DFT results

compound  symmetry  system  theory  remark  result  experiment
trigonal ordered Cd0.25Hg0.75S0.75Te0.25  No. 156  -  PET-OMAD-S (machine-learned potential)  without LO-TO splitting  top optical phonon 281 cm⁻¹  -
tetragonal Cr2GdKO6  No. 123  -3% (001) biaxial strain  PET-OMat-S (machine-learned potential)  -  energy relative to the unstrained cell 15.47 meV/atom; mean in-plane stress, positive in tension -7.543 GPa  -
epsilon-cobalt monosilicide  -  +1% biaxial (001) strain at constant perpendicular cell length  GGA-PBE  -  energy relative to the unstrained cell 3.219 meV/atom; mean in-plane stress, positive in tension 4.814 GPa  -
γ''-NbNi3  -  -  GGA-PBE  -  volume 12 Å³ per atom  volume 12.14 Å³/atom (diffraction)
trigonal CGe2Si  No. 156  +3% (0001) biaxial strain  GGA-PBE  -  strain normal to the (0001) plane -0.869 %  -
trigonal HfO6TiV  No. 156  P = 15 GPa  DFT-LDA  -  change in volume -4.608 %  -
rhombohedral AlGa2LaO6  No. 146  -  r²SCAN  -  mean electron mass 0.34 electron masses  -
Td-tantalum iridium telluride  -  -  r2SCAN+D3(BJ)  -  volume 27 Å³ per atom  -
tungsten disulfide (WS2)  -  two-dimensional structure  DFT-LDA  -  density of states within about 0.2 eV of the Fermi level 0.424 states/eV per atom  -
rhombohedral CuIr  No. 166  starting model isostructural with CuPt  RPBE  -  volume 14 Å³ per atom  -
GeSi5N8  R-3m  -  HSE06@PBE  -  calculated smallest direct gap 3.750 eV  -
orthorhombic ordered GaP0.5As0.5  No. 31  -  GGA-PBEsol  -  mean electron mass 0.07 electron masses  -
monoclinic ordered In0.5GaAl0.5O3  No. 8  -  GGA-PBE  -  energy of formation -2.0 eV per atom  -
monoclinic BrClH4MnO2  No. 8  +1% strain applied along the [010] axis  r²SCAN  -  net moment 0.6 μB per atom  -
monoclinic CoPt3Si4Zr4  No. 6  -  SevenNet-l3i5 (machine-learned potential)  -  shear modulus (Hill average) 60.84 GPa; Young's modulus (Hill average) 163.8 GPa; Poisson's ratio (Hill average) 0.346; longitudinal speed of sound in a polycrystal 5.199 km/s; transverse speed of sound in a polycrystal 2.521 km/s; elastic Debye temperature 333.3 K  -
In5SbSe2Te7  P3m1  on the lattice of Bi5SbSe2Te7  r2SCAN+D3(BJ)  -  mean distance to the nearest neighbour 2.937 Å; mean distance from the In site to its 6 nearest neighbours 3.003 Å  -
cubic Laves phase Al2Lu  -  -  GGA-PBE  without LO-TO splitting  top optical phonon 410 cm⁻¹  -
cubic AlFe2Nb  No. 225  at the lattice parameters of VFe2Al  GGA-PBE  -  shear modulus (Hill average) 167.5 GPa; Young's modulus (Hill average) 429.3 GPa; elastic constant C11 548.1 GPa; elastic constant C12 217.3 GPa; elastic constant C44 168.9 GPa; largest spin moment on one atom 0.000 μB  -
tetragonal NiRu2  No. 129  -2% (100) biaxial strain  r²SCAN  -  lattice constant c 10.58 Å; density 11.73 g/cm³; mean distance to the nearest neighbour 2.518 Å; shortest distance from Ni to its first shell of neighbours 2.423 Å; longest distance from Ni to its first shell of neighbours 2.689 Å; strain normal to the (100) plane 1.486 %  -
cubic potassium hexabromoselenate (K2SeBr6)  No. 225  -0.5% strain applied along the [110] axis  r²SCAN  -  calculated smallest direct gap 2.227 eV  -
orthorhombic GeMg2O4Zn  No. 38  -  DFT-LDA  -  hole mass (harmonic mean over directions) 2.176 m_e  -
Sr2RuSnO6  I4/m  +0.8% uniaxial strain along [001]  GGA-PBE  -  net moment 0.2 μB per atom  -
tetragonal N2OZr2  No. 139  -  GGA-PBEsol  doubtful  mean electron mass 0.32 electron masses  -
Ge4SSe2Te  Pm  -1% biaxial strain in the (001) plane  rev-vdW-DF2  -  longest distance from Ge to its first shell of neighbours 2.843 Å; strain normal to the (001) plane 0.469 %  -
trigonal Ce2O3Y  No. 164  -  MS2  doubtful: it includes the strain energy of another functional's geometry  energy of formation -2.9 eV per atom  -
rhombohedral ordered Sn0.125Si0.875C  No. 160  -  rSCAN  -  mean electron mass 0.45 electron masses  -
rhombohedral BiO14Sb3Zr4  No. 166  -  MACE-MPA-0+D3(BJ) (machine-learned potential)  -  volume 14 Å³ per atom  -
monoclinic GeN4Si2  No. 11  +2% strain applied along the [010] axis  GGA-PBEsol  -  hole mass (harmonic mean over directions) 1.068 m_e; uniaxial stress, positive in tension 8.507 GPa  -
tetragonal Ca2HfO6Pb  No. 87  -  GGA-PBE  -  mean electron mass 0.41 electron masses  -
Ga3PAs2  Pmm2  -  PET-OMAD-S (machine-learned potential)  -  volume 22 Å³ per atom  -
tetragonal Cu2GaIN2  No. 119  at the lattice parameters of Cu2AlN2I  r²SCAN  -  density of states within about 0.2 eV of the Fermi level 0.384 states/eV per atom  -
monoclinic Pb6S5Se  No. 12  -0.75% (010) biaxial strain  DFT-LDA  -  volume 25 Å³ per atom  -